crystal, symmetry, case, theory, remark, computed bandgap [eV], experiment
SnWO5, "Amm2, No. 38", -, r²SCAN, -, 0.28, -
HfRuCuSi2, "I-4m2, No. 119", +2.25% biaxial strain in the (001) plane, optB86b-vdW, -, 0.00, -
Ba2ZnWO6, "Fm-3m, No. 225", -, HSE, -, 4.30, -
BaCuAs2, "Cmcm, No. 63", -, r²SCAN, -, 0.00, -
MgTi2B6, "P6/mmm, No. 191", -, HSE, -, 0.00, -
orthorhombic Ba2In2O5, -, -1% biaxial strain in the (001) plane, MS-B86bl, -, 1.18, "Ba2In2O5 (Ima2): optical gap 2.94 eV (at an unstated temperature, by diffuse reflectance spectroscopy, on a polycrystal)"
MgCN2, "R-3m, No. 166", -1% biaxial strain in the (11-20) plane, PBE0, -, 5.83, -
RbNbO3, "R3m, No. 160", on the lattice of KNbO3, DSH, -, 4.56, -
SrGeP2O8, C2/m, +0.5% uniaxial strain along [010], GGA-PBEsol, -, 4.29, -
ordered RuGe0.4Si0.6, "P4/mmm, No. 123", -, HSE, -, 0.00, -
HfCl2Br2, "P2/c, No. 13", -, r2SCAN+D3(BJ), -, 3.74, -
Mg6La4CdAg, "Fmm2, No. 42", -, HSE, -, 0.00, -
P2Se5, "Fdd2, No. 43", -, optB88-vdW, -, 1.82, -
LiCuC2, "P4/mmm, No. 123", -, HSE, doubtful, 1.23, -
InN, "P-6m2, No. 187", -, OFR2, -, 0.00, InN (P63mc): band gap 0.7 eV (approximate)
ZrAuZn2, "F-43m, No. 216", -, LDA, -, 0.00, -